First-principles data

Q: What does r2SCAN+D3(BJ) give for In₆TeS₅ in #8?
A: The mean distance from Te to its 3 nearest neighbours is 2.799 Å and the mean distance from S to its 3 nearest neighbours is 2.533 Å.

Task: estimate the SevenNet-0 (machine-learned potential) result for Ca₂TaNbO₇ in #8.
Answer: formation energy -3.0 eV/atom

Task: estimate the r2SCAN-L result for Nb₂SiP in #99.
Answer: volume 16 Å³/atom

Experiment gives unstrained ZrAs (P63/mmc) a band gap of 0 eV (metallic, no gap).
Task: estimate the PBEsol result for TiP-type zirconium monoarsenide in #194 (applied [112̄0]–[0001] shear of +5.4%).
Answer: computed band gap 0.0 eV